{"compound": "Ca2InOsO6", "space_group": "P2_1/c, No. 14", "method": "r²SCAN", "volume [Å³/atom]": 12.2}
{"compound": "SrNbF6", "space_group": "R-3m", "method": "r²SCAN", "volume [Å³/atom]": 21.2}
{"compound": "HgSnAs2", "space_group": "I-42d, No. 122", "method": "r2SCAN+rVV10", "volume [Å³/atom]": 28.1}
{"compound": "CrTa2F12", "space_group": "P-1, No. 2", "method": "r2SCAN+U+rVV10", "volume [Å³/atom]": 13.6}
{"compound": "Hg4CdTeSe4", "space_group": "I-4m2, No. 119", "method": "r2SCAN+rVV10", "volume [Å³/atom]": 30.0}
{"compound": "Sb5Se8", "space_group": "F-43m, No. 216", "method": "r2SCAN+rVV10", "volume [Å³/atom]": 31.1}
{"compound": "AgGeF5", "space_group": "C2/c, No. 15", "method": "r²SCAN", "volume [Å³/atom]": 14.9}
{"compound": "Ruddlesden–Popper Sr4Ru3O10", "space_group": "Cmce, No. 64", "method": "r²SCAN", "volume [Å³/atom]": 12.8, "experimental value": "volume 12.87 Å³/atom (diffraction)"}
{"compound": "BiSiTe3", "space_group": "R-3, No. 148", "method": "r2SCAN+rVV10", "volume [Å³/atom]": 33.6}
{"compound": "BaSrO2", "space_group": "P4/mmm, No. 123", "method": "r²SCAN", "volume [Å³/atom]": 19.4}
{"compound": "stillwellite-type lead borophosphate", "method": "r²SCAN", "volume [Å³/atom]": 11.9, "experimental value": "volume 11.55 Å³/atom (diffraction)"}
{"compound": "Ag2NiO2", "space_group": "R-3m, No. 166", "method": "r2SCAN+U", "volume [Å³/atom]": 11.9, "experimental value": "volume 11.82 Å³/atom (diffraction)"}
{"compound": "α-beryllium hydride", "space_group": "Ibam, No. 72", "method": "r²SCAN", "volume [Å³/atom]": 7.8, "experimental value": "volume 8.09 Å³/atom (diffraction)"}
{"compound": "LaTeF", "space_group": "P63/mmc", "method": "r²SCAN", "volume [Å³/atom]": 24.3}
{"compound": "strontium magnesium pyrophosphate (SrMgP2O7)", "space_group": "P2_1/c, No. 14", "method": "r²SCAN", "volume [Å³/atom]": 12.8, "experimental value": "volume 12.72 Å³/atom (293 K, diffraction)"}
{"compound": "gallium niobate (GaNbO4)", "space_group": "Pnc2, No. 30", "method": "r²SCAN", "volume [Å³/atom]": 10.6, "experimental value": "GaNbO4 (C2): volume 12.59 Å³/atom (diffraction)"}
{"compound": "PtN2", "space_group": "Pa-3", "method": "r²SCAN", "volume [Å³/atom]": 9.3}
{"compound": "Ag2AlBSe4", "space_group": "I-4", "method": "r²SCAN", "volume [Å³/atom]": 21.9}
{"compound": "SrCa2As2", "space_group": "P-3m1, No. 164", "method": "r2SCAN+rVV10", "volume [Å³/atom]": 30.2}
{"compound": "HgZnTe2", "space_group": "Cm, No. 8", "method": "r2SCAN+rVV10", "volume [Å³/atom]": 31.2}
{"compound": "BiCuW2O8", "space_group": "P-1, No. 2", "method": "r²SCAN", "volume [Å³/atom]": 13.3, "experimental value": "BiCuW2O8 (P1): volume 13.12 Å³/atom (diffraction)"}
{"compound": "CaAl2SiO6", "space_group": "Cc, No. 9", "method": "r²SCAN", "volume [Å³/atom]": 10.5}
{"compound": "TlScTe2", "space_group": "R-3m", "method": "r2SCAN+rVV10", "volume [Å³/atom]": 31.1}
{"compound": "D022 niobium trialuminide", "method": "r²SCAN", "volume [Å³/atom]": 15.8}
{"compound": "HgZnSe2", "space_group": "Pna2_1, No. 33", "method": "r2SCAN+rVV10", "volume [Å³/atom]": 25.4}
{"compound": "Zr11VO24", "space_group": "P1, No. 1", "method": "r2SCAN+U", "volume [Å³/atom]": 11.7}
{"compound": "Al2Sn(BO3)2F2", "space_group": "I4_1/amd, No. 141", "method": "r²SCAN", "volume [Å³/atom]": 13.9, "experimental value": "volume 13.78 Å³/atom (296 K, diffraction)"}
{"compound": "InP4N7", "space_group": "Pmn2_1, No. 31", "method": "r²SCAN", "volume [Å³/atom]": 11.9}
{"compound": "SmAlO3", "space_group": "Pnma", "method": "r²SCAN", "volume [Å³/atom]": 10.4, "experimental value": "volume 10.46 Å³/atom (diffraction)"}
{"compound": "Zn2SiO5", "space_group": "Imm2, No. 44", "method": "r²SCAN", "volume [Å³/atom]": 13.6}
{"compound": "calcium borophosphate (CaBPO5)", "space_group": "P3_121, No. 152", "method": "r²SCAN", "volume [Å³/atom]": 10.6, "experimental value": "volume 10.65 Å³/atom (diffraction)"}
{"compound": "Rb2NaMoF6", "space_group": "Fm-3m, No. 225", "method": "r2SCAN+U", "volume [Å³/atom]": 16.0, "experimental value": "volume 16.08 Å³/atom (diffraction)"}